NiCu2Al [Cmmm, No. 65], +3% (010) biaxial strain by PET-OMat-S (machine-learned potential) => energy relative to the unstrained cell 1.236 meV/atom, mean in-plane stress, positive in tension 0.187 GPa
sulvanite copper niobium sulfide [P-43m, No. 215] by DFT-PBEsol (remark: without LO-TO splitting) => highest zone-center phonon 433 cm⁻¹; vs experiment: highest zone-centre phonon = 440 cm⁻¹ (infrared reflectivity)
HfPtSi [F-43m, No. 216] by PET-MAD-S 1.6+D3(BJ) (machine-learned potential) => formation energy -1.08 eV per atom
Ti2MnIr [P4/mmm, No. 123] by DFT-r2SCAN (remark: doubtful) => density of states within about 0.2 eV of the Fermi level 0.172 states/eV per atom
Nb2O5 (niobium pentoxide) [Pbam, No. 55], -0.5% axial strain in the [010] direction by CHGNet 0.3.0 (machine-learned potential) (remark: doubtful: it relaxed to a cell whose proportions differ from the given one's by over 8%) => volume 18.4 Å³ per atom; vs experiment: unstrained Nb2O5 (C2/c): volume = 11.91 Å³/atom (diffraction)
ordered WSe1.5Te0.5, 2D slab, biaxial strain ε_∥ = -1% by DFT-PBE (remark: doubtful) => ionization energy 5.14 eV
CoAgCu2 [Cmmm] by EAM (force field) => bulk modulus 123 GPa
Ti3Nb3C4 [P3m1, No. 156] by MACE-MPA-0 (machine-learned potential) => volume 13.0 Å³ per atom
ZnO [F-43m], +3% biaxial strain in the (111) plane, other dimensions held by DFT (LDA) => calculated band gap 0.50 eV; vs experiment: unstrained ZnO (zinc blende, F-43m): band gap = 3.27 eV
MnC2N2S2, 2D slab, lattice parameters set to CoC2N2S2 values by DFT (LDA) => work function 4.85 eV
demicheleite-(I) (bismuth sulfoiodide) [Pnma, No. 62] by PBEsol+D3 => volume 28.3 Å³ per atom; vs experiment: volume = 29.62 Å³/atom (diffraction)
B2 TiCu [Pm-3m, No. 221] by DFT-r2SCAN => bulk modulus 140 GPa
InGaAlP3 [Cm, No. 8], -4.5% strain along [010], no Poisson relaxation by HSE06@PBE => calculated band gap 1.81 eV
ordered SnS0.25Se0.75 [P-1, No. 2] by r2SCAN+rVV10 (remark: doubtful: the k-mesh, or the interpolation on it, may be too coarse) => formation energy -0.49 eV per atom
Zn2GaAl3O8 [R-3m, No. 166] by MACE-MPA-0 (machine-learned potential) => bulk modulus 184 GPa
Na2MgGeO4 [C2/m, No. 12], -1.5% (001) biaxial strain by DFT-PBEsol => volume 10.1 Å³ per atom
PbBi2Te4, 2D slab by HSE03 => electron affinity 4.30 eV
WMoO6 [P4mm], -2% biaxial strain in the (001) plane by HSE06@PBE => calculated band gap 1.80 eV
VTiC2 [P4/mmm, No. 123] by DFT-PBE => formation energy -0.66 eV per atom
LaMnFeGe2 [I-4m2], +4.5% uniaxial strain along [110], other dimensions held by DFT-PBEsol => density of states within about 0.2 eV of the Fermi level 1.162 states/eV per atom, spin polarisation near the Fermi level -18.89 %, largest spin moment on one atom 2.813 μB
Sc2Te3 (scandium(III) telluride) [R-3m, No. 166] by PBE+D3(BJ) => bulk modulus 34 GPa
Cu2InAlO4 [P-3m1, No. 164] by r2SCAN+D3(BJ) => formation energy -1.70 eV per atom
Mg2TlGa [F-43m, No. 216] by DFT-r2SCAN => volume 22.6 Å³ per atom
PdNi7Si8 [Pm, No. 6] by DFT-PBE => lattice constant a 5.697 Å, lattice constant b 3.356 Å, lattice constant c 10.54 Å, density 6.115 g/cm³, mean distance to the nearest neighbour 2.305 Å, β of the conventional cell 90.16 °
CdZnW2O8 [P2, No. 3], -1.5% axial strain in the [010] direction by DFT (LDA) => volume 11.4 Å³ per atom
TiSiC2 [P63mc, No. 186] by PET-OMat-S (machine-learned potential) => lowest optical phonon at the zone centre (negative if imaginary) 87.64 cm⁻¹
CrCl3 (chromium(III) chloride), 2D slab, lattice parameters set to CrBr3 values by DFT-PBE => largest spin moment on one atom 2.734 μB
Mn3Ni3Ge2 [R-3m, No. 166] by SevenNet-l3i5 (machine-learned potential) => elastic constant C44 45.42 GPa, Poisson's ratio (Hill average) 0.392, longitudinal speed of sound in a polycrystal 4.816 km/s, transverse speed of sound in a polycrystal 2.028 km/s, elastic Debye temperature 302.7 K
FeCo2Pt [Fm-3m, No. 225], lattice parameters set to FeCo2Ge values by DFT-r2SCAN => density of states within about 0.2 eV of the Fermi level 0.770 states/eV per atom, mean Fermi velocity 4.348 10⁵ m/s, spin polarisation near the Fermi level -68.56 %, largest spin moment on one atom 2.948 μB
Mn4Ti2O9F2 [C2/m] by DFT-r2SCAN => magnetic moment 0.94 μB per atom
hcp cadmium by DFT-PBEsol => density of states within about 0.2 eV of the Fermi level 0.219 states/eV per atom, mean Fermi velocity 13.81 10⁵ m/s, Drude plasma energy (mean over directions) 8.023 eV, Drude plasma energy (in the basal plane) 7.688 eV, Drude plasma energy (along c) 8.653 eV, resistivity times mean free path, ρλ (mean over directions) 11.94 10⁻¹⁶ Ω m²
ordered Ge0.5Si0.5O2 [P321, No. 150] by SCAN (remark: doubtful) => hole mass (harmonic mean over directions) 2.177 m_e